Simulation summary

DFT-r2SCAN run on Mg47N36RuZn6 in #174 finished: ρ_calc = 3.19 g/cm^3, formation energy with respect to competing phases = 67 meV/atom, cohesive energy Ec = 3.73 eV/atom
r2SCAN+rVV10 run on pure-silica chabazite (SiO2) in R-3m finished: volume = 21.9 Å3/atom [lab value: SiO2 (P3221): volume = 13.03 Å³/atom (diffraction)]
DFT-r2SCAN run on Cu9Rb9S13W2 in #4 finished: ρ_calc = 3.50 g/cm^3, formation energy with respect to competing phases = 41 meV/atom, cohesive energy Ec = 3.77 eV/atom
DFT-r2SCAN run on ScAg3Hg2 in C2/m, (001) surface finished: E_vac − EF = 3.91 eV
DFT-r2SCAN run on N41Ti34 in #38 finished: ρ_calc = 4.51 g/cm^3, formation energy with respect to competing phases = 74 meV/atom, cohesive energy Ec = 6.47 eV/atom, Fermi-level density of states = 0.27 per eV per atom
DFT-r2SCAN run on CuGe8Rh7 in #8 finished: ρ_calc = 9.37 g/cm^3, formation energy with respect to competing phases = -10 meV/atom, cohesive energy Ec = 5.06 eV/atom, Fermi-level density of states = 0.26 per eV per atom
the study of a defect (r2SCAN, against HSE06's band edges) run on O12Sc6W in #148, scandium-site magnesium (Mg_Sc) finished: dopant defect formation energy with EF at the centre of the gap = 0.55 eV
a hydrogen-like model (on r2SCAN+rVV10's band mass) run on AsSn in #12, hydrogen interstitial (H_i) (remark: a hydrogen-like estimate) finished: donor CTL below the CB minimum = 0.01 eV, depth of the defect's deepest level from the nearer band edge = 0.01 eV
DFT-r2SCAN run on CoLa3O12SrTi3 in #1 finished: elastic shear modulus = 81 GPa, modulus of elasticity in tension = 211 GPa
DFT-HSE06 run on Cs2GaInO4 in #82 finished: calculated bandgap energy = 4.04 eV
DFT-r2SCAN run on antifluorite Ca2Si finished: formation enthalpy = -0.55 eV/atom [lab value: Ca2Si (Pnma): formation enthalpy = -168 kJ/mol (powder, 298 K, Knudsen effusion mass spectrometry and microbalance)]
DFT-r2SCAN run on BeLiSb in #129 finished: calculated bandgap energy = 0.92 eV
r2SCAN+rVV10 run on wurtzite BP finished: Wulff-averaged surface energy = 2.07 J m-2, fractional area of the dominant set of symmetry-equivalent faces on the Wulff polyhedron = 45 %, flatness of the Wulff construction = 1
r2SCAN+rVV10 run on Au3Cs2Cu3S4 in #164, (02-21) face finished: surface energy γ = 0.63 J m-2
r2SCAN+U run on FeO4Zn3 in #31 finished: largest site-resolved magnetic moment = 3.32 μB, saturation magnetic polarisation Js = 0.00 T, magnetic energy difference ΔE = E_other − EFM (lowest-energy other order) = -1 meV per magnetic atom
DFT-r2SCAN run on Co6Ge6Li in #191 finished: ρ_calc = 8.06 g/cm^3, formation energy with respect to competing phases = 20 meV/atom, cohesive energy Ec = 4.21 eV/atom, Fermi-level density of states = 0.49 per eV per atom [lab value: density = 7.67 g/cm³]